How well do first-principles methods describe melilite-type Sr2MnGe2OS6?

Density. Calculations give 3.43 g/cm³ with r2SCAN. Measurements give 3.45 g/cm³ (tetragonal, calculated from lattice parameters, X-ray).

Volume. Calculations give 23.58 Å³/atom with r2SCAN. Measurements give 23.42 Å³/atom (293 K, diffraction).

Band gap. Calculations give 3.30 eV with r2SCANh, 3.46 eV with HSE06 and 2.41 eV with r2SCAN. Experiment gives 3.2 eV (tetragonal) and 3.51 eV (tetragonal).